First-principles data

- Hg5O2I2 [P-1]: r2SCAN+D4 atomic volume 26.1 Å3/atom
- WTe2 [R3m]: r2SCAN+D4 theoretical isolated monolayer bandgap 1.15 eV
- Cs2VCl6 [I4/mmm]: r2SCAN+U+rVV10 atomic volume 28.7 Å3/atom
- GdCl2 [P2/c]: r2SCAN+rVV10 maximum local moment m_max 7.27 μ_B, spontaneous magnetization 0.00 T, magnitude of the spin polarisation P at the Fermi energy 0.0 %, energy change from FM to the most stable non-FM ordering -29 meV per magnetic atom
- Cs2SrCl4 [I4/mmm]: HSE06 theoretical bandgap energy 6.25 eV
- fergusonite PrNbO4: PBEsol (remark: 4f moments left out) net spin moment 0.00 Bohr magnetons per atom
- B1 KH: r2SCAN+rVV10 ΔEf -0.31 eV per atom [experiment: formation enthalpy -14.1 kcal/mol (rock-salt)]
- NiCN2 [P63/mmc]: r2SCAN calculated density 4.18 g/cm3, E_hull (compound itself excluded from the hull) 48 meV/atom, E_coh 5.42 eV per atom
- LiGd4O2N3 [C2/m]: r2SCAN calculated density 7.99 g/cm3, E_hull (compound itself excluded from the hull) 50 meV/atom, E_coh 6.02 eV per atom
- RhAs [Pnma]: the RPA on formation and cohesion (on PBEsol's orbitals) compound formation energy from RPA total energies -0.50 eV per atom, cohesive energy in the random-phase approximation 4.62 eV per atom
- PdRhS2I2 [C2/m]: HSE06 theoretical smallest valence-to-conduction band separation at the same k-point 0.79 eV
- tetragonal AgInS2: r2SCAN+rVV10 atomic volume 24.2 Å3/atom [experiment: volume 24.16 Å³/atom (diffraction)]
- La2PtH4O2 [Cmce]: r2SCAN E_hull (compound itself excluded from the hull) -150 meV/atom
- Rb2NaZrF6 [I4/mmm]: r2SCAN atomic volume 16.7 Å3/atom
- kesterite-type Cu2ZnGeSe4: HSEsol atomic volume 21.3 Å3/atom [experiment: Cu2ZnGeSe4 (I-42m): volume 21.73 Å³/atom (diffraction)]
- FeO(OH) [Pca21]: r2SCAN+rVV10 compression modulus 166 GPa [experiment: FeO(OH) (phase not stated): bulk modulus 111 GPa]
- PdPt2Cl6 [P21/c]: r2SCAN+rVV10 atomic volume 21.9 Å3/atom
- KBaInP2 [Ima2]: PBE ΔEf -0.64 eV per atom
- BiMnVO5 [P-1]: r2SCAN+U maximum local moment m_max 4.17 μ_B, spontaneous magnetization 0.00 T, energy change from FM to the most stable non-FM ordering -1 meV per magnetic atom
- Th3RuPt2Al3 [P-62m]: PBEsol, quasi-harmonic to first order direction-averaged linear CTE at 300 K from PBEsol 9.4 ppm/K, linear thermal expansivity α averaged from 300 K to 1000 K using the PBEsol functional 9.9 ppm/K, average Grüneisen parameter at 300 K (PBEsol) 1.80, thermal pressure coefficient αK_T at 300 K (PBEsol) 3.52 MPa/K
- Hg4AlBr4 [P-1]: r2SCAN+D4 net spin moment 0.00 Bohr magnetons per atom
- AcAuN [C2/m]: r2SCAN+rVV10 ΔEf -0.82 eV per atom
- Mn2OSe [I-42d]: a study of an altermagnet's splitting in HSE06 (with r2SCAN+rVV10's k-mesh correction) HSE06-calculated average altermagnetic (AM) splitting of opposite-spin bands 0.088 eV
- InSBr [Pmmn]: r2SCAN+rVV10 calculated density 4.80 g/cm3, E_hull (compound itself excluded from the hull) 2 meV/atom, E_coh 3.28 eV per atom